PBEsol gives rock-salt CsF (Fm-3m) a shear modulus (Hill average) of 10.95 GPa, a Young's modulus (Hill average) of 28.80 GPa, an elastic constant C11 of 50.36 GPa, an elastic constant C12 of 13.88 GPa and an elastic constant C44 of 7.68 GPa. Measurements on it find a shear modulus of 9.61 GPa (NaCl structure, polycrystal, 298 K, Voigt-Reuss-Hill average of single-crystal constants, from single-crystal elastic constants), a Young's modulus of 25.41 GPa (NaCl structure, polycrystal, 298 K, Voigt-Reuss-Hill average of single-crystal constants, from single-crystal elastic constants), a C11 of 44.06 GPa (NaCl structure), a C12 of 13.8 GPa (NaCl structure) and a C44 of 7.58 GPa (rocksalt).
PBEsol predicts that Cu2InScO4 (R-3m) has a volume of 13.1 Å³/atom.
PBEsol gives rhombohedral perovskite LaAlO3 ((0001) biaxial strain, ε = +1%) a lowest optical phonon at the zone centre (negative if imaginary) of 56.11 cm⁻¹, a mean lattice thermal conductivity at 300 K of 8.058 W/(m K), a lattice thermal conductivity across the c axis at 300 K of 7.326 W/(m K), a lattice thermal conductivity along the c axis at 300 K of 9.521 W/(m K) and a mean lattice thermal conductivity at 300 K with a single isotope of each element of 8.064 W/(m K). Experimentally, unstrained LaAlO3 (R-3c) has a thermal conductivity of 0.32 W/(cm K) (single crystal, substrate at superconducting YBCO bolometer operating temperature) and a thermal conductivity of 9 W/(m K) (295 K).
MS2 predicts that alpha-Sn (Fd-3m) (biaxially strained by +2.25% in the (110) plane, cell otherwise fixed) has a density of states within about 0.2 eV of the Fermi level of 0.066 states/eV per atom.